Simulation summary

## B2AsSb in R3m, #160, (0001) in-plane biaxial strain of +0.8%
sX-LDA results
computed minimum direct band gap: 1.619 eV

## CdZn2S3 in Cc, #9
DD-r²SCANH results
computed minimum direct band gap: 3.358 eV

## SrMg2S3 in P-3m1, #164, lattice parameters set to CaMg2S3 values
r²SCAN results
computed minimum direct band gap: 3.490 eV

## MgCd2Se2Te in Cm, #8, lattice parameters set to MgZn2Se2Te values
HSE results
computed minimum direct band gap: 2.273 eV

## AlN in F-43m, +1.2% shear strain between [001] and [110]
mBJ results
computed minimum direct band gap: 5.293 eV
measured: AlN (F-43m): smallest direct gap = 5.93 eV (film, spectroscopic ellipsometry)

## Ga2Si2O7 in C2/m, #12, lattice parameters set to In2Si2O7 values
DD-r²SCANH results
computed minimum direct band gap: 5.222 eV

## AgCuSc2Se4 in I-42m, #121, +1.5% uniaxial deformation along [001], cell otherwise fixed
HSE results
computed minimum direct band gap: 2.355 eV

## AlBN2 in R3m, #160
N12-SX results
computed minimum direct band gap: 5.178 eV